First-principles data

## In₃GaTeS₃ in Pm, monoclinic, biaxially strained by +0.5% in the (001) plane
DFT (r2SCAN) results
lowest ω_opt(Γ) (< 0 if imaginary): 42.36 1/cm
orientationally averaged electronic relative permittivity εr,∞: 9.117
n_avg (long-wavelength limit, mean over directions): 3.019

## LiLuTe₂ in R3̄m, rhombohedral
DFT (PBEsol) results
V/N: 26.5 Å³ per atom

## wurtzite CdSe in P6₃mc, hexagonal, +3.38% shear deformation between [11̄00] and [0001]
DFT (PBEsol) results
remark: without LO-TO splitting
ω_max(Γ): 184 1/cm

## FePt in P4/nmm, tetragonal
SevenNet-0 (machine-learned potential) results
remark: doubtful: it relaxed to a cell whose proportions differ from the given one's by over 8%
formation enthalpy: -0.15 eV/atom
experimental value: FePt (P4/mmm): formation enthalpy = -45.9 kJ/mol, or -0.238 eV per atom (give or take 0.02)

## Al₅NAs₃Sb in Cm, monoclinic
hybrid DFT (HSE06) results
calculated band gap: 0.00 eV

## Cs₃NaMoWO₈ in P3m1, trigonal
MGGAC results
remark: doubtful
effective mass of electrons: 7.01 m₀

## ZrNbGa₂Sb₂ in P4mm, tetragonal
PET-OMat-S (machine-learned potential) results
V/N: 20.7 Å³ per atom

## Ru₃AgCu₂ in P4/mmm, tetragonal
PET-OMAD-S (machine-learned potential) results
V/N: 13.4 Å³ per atom

## WVIr2 in P4/mmm
DFT (r2SCAN) results
density of states N(E) averaged over approximately EF ± 0.2 eV: 0.753 states/eV per atom
mean carrier speed at the Fermi energy: 4.921 10⁵ m/s
direction-averaged Drude plasma frequency: 7.120 eV
bare in-plane plasma frequency ωp,ab: 7.437 eV
free-carrier plasma energy in the c direction: 6.441 eV
ρ × λ (directional average): 6.530 10⁻¹⁶ Ω m²

## BaAgSi in P6₃/mmc, hexagonal, at the lattice parameters of BaCuSi
DFT (r2SCAN) results
ρλ product along [001]: 52.92 10⁻¹⁶ Ω m²

## stishovite (SiO₂), uniaxial [100] strain of -2%
DFT (PBEsol) results
remark: without LO-TO splitting
ω_max(Γ): 938 1/cm
experimental value: unstrained SiO2 (rutile (stishovite), P42/mnm): highest zone-centre phonon = 967 cm⁻¹ (Raman scattering)

## Pb₄CdS₃Se₂ in R3m, rhombohedral
DFT (r2SCAN) results
V/N: 26.4 Å³ per atom

## Zn₅S₂Se₃ in Imm2, orthorhombic, uniaxial [010] strain of +2.4%
hybrid DFT (HSE06) results
calculated band gap: 2.60 eV
experimental value: ZnS0.4Se0.6 (alloy, F-43m): band gap = 2.83 eV (film, optical transmittance)

## LiAgSO₄ in I4̄, tetragonal
DD-RSH-CAM results
calculated band gap: 7.82 eV

## Co2HfSi2 in I4/mmm, at 6 GPa
DFT (PBEsol) results
density of states N(E) averaged over approximately EF ± 0.2 eV: 0.476 states/eV per atom
shear modulus (VRH average): 124.5 GPa
modulus of elasticity (Hill average): 316.9 GPa
elastic stiffness coefficient c11: 360.4 GPa
elastic stiffness coefficient c12: 165.9 GPa
elastic stiffness coefficient c13: 162.0 GPa

## La₂YFe₂RuSi₆ in C2/m, monoclinic
DFT (r2SCAN) results
formation enthalpy: -0.60 eV/atom

## GaAlN₂ in Pmmn, orthorhombic, -3% biaxial strain parallel to (100), zero out-of-plane strain
GW (G0W0@HSE06) results
calculated lowest direct bandgap: 4.511 eV

## Mg2Cd2ZnSe5 in Imm2, on the lattice of Mg2Cd2ZnS5
DFT (r2SCAN) results
average nearest-neighbor distance ⟨dNN⟩: 2.440 Å
mean Se-site bond distance (CN = 4): 2.466 Å

## In₂Ga₃P₅ in R3m, rhombohedral
PET-OMAD-S (machine-learned potential) results
bulk elastic modulus: 71 GPa

## WMo3Te8 in Imm2
optB88-vdW results
harmonic mean of the directional hole effective masses: 1.387 m₀

## CsLaIn₂Br₆ in R3, rhombohedral
DFT (PBEsol) results
V/N: 41.0 Å³ per atom

## Cd₂HgZn₃Te₆ in P3m1, trigonal
MACE-MPA-0+D3(BJ) (machine-learned potential) results
bulk elastic modulus: 45 GPa

## Ga3Al2AsSb4 in R3m, -2.4% uniaxial strain along [0001], other dimensions held
DFT (r2SCAN) results
E_strain: 6.007 meV per atom
uniaxial tensile stress (negative in compression): -2.916 GPa

## Hf₃Zn in P4/mmm, tetragonal
DFT (r2SCAN) results
V/N: 20.2 Å³ per atom

## TiMoRuPt in Pmmm
DFT (PBEsol) results
V/N: 14.6 Å³ per atom

## LaAg₂Al₃ in P6/mmm, hexagonal
DFT (PBEsol) results
bulk elastic modulus: 93 GPa

## Ge₂Sn in P4/nmm, tetragonal
DFT-LDA results
formation enthalpy: 0.22 eV/atom

## RhIn₂ in Fm3̄m, cubic
WC results
lowest ω_opt(Γ) (< 0 if imaginary): 143.6 1/cm

## Pt₄Al₇Sn in P4̄3m, cubic
r2SCAN-L results
formation enthalpy: -0.81 eV/atom

## GeSi10C in P3m1, -3% biaxial strain in the (0001) plane
DFT (r2SCAN) results
lattice constant a: 3.639 Å
unit-cell parameter c: 18.68 Å
ρ: 2.834 g/cm3
average nearest-neighbor distance ⟨dNN⟩: 2.212 Å
distance from carbon to the closest atom in its first coordination shell: 1.913 Å
longest C bond length in the first coordination shell: 1.913 Å

## Ba₄N₂HI in R3̄m, rhombohedral
DFT (PBEsol) results
remark: doubtful
orientationally averaged electronic relative permittivity εr,∞: 6.639
n_avg (long-wavelength limit, mean over directions): 2.577

## MgCd2HgSeTe3 in Cm
DFT (PBEsol) results
effective mass of electrons: 0.05 m₀